Simulation summary

Crystal; Symmetry; Theory; Cell volume per atom [Å³/atom]; expt.
K₃BAs₂; C2/c; DFT (PBEsol); 30.2; -
AgBi2S3Cl; P21/m; PET-OMat-S (machine-learned potential); 24.1; volume = 23.39 Å³/atom (diffraction)
MgSc₅Cu₃Ni₃; Imm2; HSE06 hybrid DFT; 16.3; -
ordered Sr₀.₅Ca₁.₅AuO₂Cl; Pm; DFT (PBEsol); 19.2; -
Cd₄ZnHgS₃Te₃; Cm; Stillinger-Weber (force field); 28.1; -
Ru₄Ir₄Ni; I4/mmm; r2SCAN meta-GGA; 13.5; -
ordered ScTe₀.₁₂₅Se₀.₈₇₅; C2/m; r2SCAN meta-GGA; 21.2; -
ordered Cs₀.₅Rb₀.₅KPtTe₂; C2; HISS; 35.0; -